Calculated properties

crystal  space group  functional  incompressibility [GPa]  experiment
szomolnokite (FeSO$_4$·H$_2$O)  C2/c, monoclinic  r2SCANh, Reuss's bound, as under hydrostatic pressure  48  bulk modulus 45 GPa (high-pressure diffraction)